Computed values

crystal, space group, theory, volume [A^3/atom], measured
GaInO₃, Cm, DFT (LDA), 11.6, GaInO3 (P63/mmc): volume = 11.42 Å³/atom (diffraction)